DFT results

We ran DFT (LDA) on Sc6Ir3Cu2Ag (space group Immm, no. 71) (remark: doubtful: it includes the strain energy of another functional's geometry) and found that its ΔE_f is -0.7 eV atom⁻¹.
When Zr4TiVN6 (space group P3m1, no. 156) is calculated with DFT-PBEsol, the ΔE_f is -1.7 eV atom⁻¹.
We ran rVV10 on Zr3S2SeTe3 (space group R3, no. 146) and found that its ΔE_f is -1.2 eV atom⁻¹.
When CaMg3O2S2 (space group C2) is calculated with DFT-PBEsol, the ΔE_f is -2.1 eV atom⁻¹.
When Ag2HgSiS3Te (space group Cm, no. 8) is calculated with r2SCAN+D3(BJ)-ATM, the ΔE_f is -0.4 eV atom⁻¹.
We ran PET-OMat-S (machine-learned potential) on Zn2RuGa3 (space group R-3m, no. 166) and found that its ΔE_f is 0.0 eV atom⁻¹.
When ScTiRe4 (space group F-43m, no. 216) is calculated with r2SCAN+rVV10, the ΔE_f is -0.3 eV atom⁻¹.
We ran SCAN on K2AlH5 (space group P4/mmm, no. 123) and found that its ΔE_f is -0.3 eV atom⁻¹.
We ran DFT-HSE06 on LuTaC2 (space group R-3m) and found that its ΔE_f is -0.7 eV atom⁻¹.
Experimentally, CdAg (Pm-3m) has a formation enthalpy of -18 kJ/mol, or -0.093 eV/atom. When CdAg (space group R-3m, no. 166) is calculated with RPA@r2SCAN, the ΔE_f is -0.1 eV atom⁻¹.
We ran DFT-r2SCAN on Zn3C (space group R-3m) and found that its ΔE_f is 0.7 eV atom⁻¹.
We ran DFT-r2SCAN on Sr2Zn4AlInSi2 (space group C2) and found that its ΔE_f is -0.3 eV atom⁻¹.
Experimentally, GeSe (Pnma) has a formation enthalpy of -50.3 kJ/mol (298.15 K, fluorine combustion calorimetry). We ran rev-vdW-DF2 on GeSe (space group Cmcm) and found that its ΔE_f is -0.2 eV atom⁻¹.
When BaCdIn3 (space group I4mm, no. 107) is calculated with MS-B86bl, the ΔE_f is -0.4 eV atom⁻¹.
When LaZrNi2Ge2 (space group P-3m1, no. 164) is calculated with RPA@r2SCAN, the ΔE_f is -0.8 eV atom⁻¹.
We ran MACE-MPA-0 (machine-learned potential) on NaCdGaTe3 (space group Cm, no. 8) and found that its ΔE_f is -0.5 eV atom⁻¹.